Calculated properties

* rhombohedral Sn3Te8Zr (R-3m, #166): sX-LDA computed band gap E_g 0.00 eV
* tetragonal Al2GaInP4 (I-4, #82): HSE06 computed band gap E_g 2.35 eV
* BiSeBr (P21/m), +2.25% shear strain between [010] and [100]: HSE06+D3 computed band gap E_g 1.93 eV; vs experiment: unstrained BiSeBr (Pnma): band gap = 1.5 eV (experimental value quoted from Springer Materials)
* Ti3Cu2 (I4/mmm), on the lattice of Zr3Cu2: rVV10 computed band gap E_g 0.00 eV